Simulation summary

[DFT (PBEsol)] W4CoRhAl6 (space group P-3m1): volume = 13.8 Å³/atom
[r2SCAN meta-GGA] NaFeAlH6 (space group P312), -0.75% equibiaxial strain in (0001): volume = 8.7 Å³/atom
[r2SCAN meta-GGA] Ni2BiSbO8 (space group Imm2): volume = 11.1 Å³/atom
[PET-MAD-S 1.6 (machine-learned potential)] Cu3Ga3SiSe8 (space group P-4): volume = 22.5 Å³/atom
[r2SCAN meta-GGA] In4CuO7 (space group C2/m), at 16 GPa: volume = 11.0 Å³/atom
[r2SCAN meta-GGA] CuGeSiP3 (space group Cm), -0.75% biaxial strain in the (100) plane: volume = 18.3 Å³/atom
[MS-PBEl] A15 V3Au, -0.75% equibiaxial strain in (111): volume = 14.1 Å³/atom; vs observed: unstrained V3Au (Pm-3m): volume 15.57 Å³/atom (diffraction)
[DFT (PBEsol)] Ni3Au4 (space group I4/mmm), +2.4% uniaxial strain parallel to [100]: volume = 14.2 Å³/atom
[PET-OMAD-S (machine-learned potential)] pyrochlore bismuth tin oxide, +1% equibiaxial strain in (110): volume = 13.8 Å³/atom
[PET-OMat-S (machine-learned potential)] Na2CuF4 (space group P21/c): volume = 12.8 Å³/atom; vs observed: volume 12.26 Å³/atom (diffraction)
[vdW-DF-cx] Ba2Ag3Se2P2 (space group I4/mmm): volume = 25.1 Å³/atom
[optPBE-vdW] La4OsRhFe2Si8 (space group Cm), +0.5% equibiaxial strain in (001): volume = 19.1 Å³/atom
[PET-OMAD-S (machine-learned potential)] PtPd2Tl (space group P4/mmm), +0.8% equibiaxial strain in (001): volume = 16.2 Å³/atom
[r2SCAN meta-GGA] La4Co2ZnCd2 (space group Pm): volume = 24.8 Å³/atom
[MACE-MPA-0+D3(BJ) (machine-learned potential)] Mg4Zn3O7 (space group R-3m): volume = 9.6 Å³/atom
[DFT (PBEsol)] Hf5TiRh4 (space group P4/mmm): volume = 17.1 Å³/atom